How well do first-principles methods describe K4Ru2OCl10 (I4/mmm)?

Lattice constant a: lab: 7.122 Å (296 K, X-ray diffraction); 7.1 Å (tetragonal, single crystal, X-ray diffraction) | calculated: HSE06 7.263 Å; PBEsol 7.107 Å
Lattice constant c: lab: 17.185 Å (296 K, X-ray diffraction) | calculated: HSE06 17.21 Å; PBEsol 16.88 Å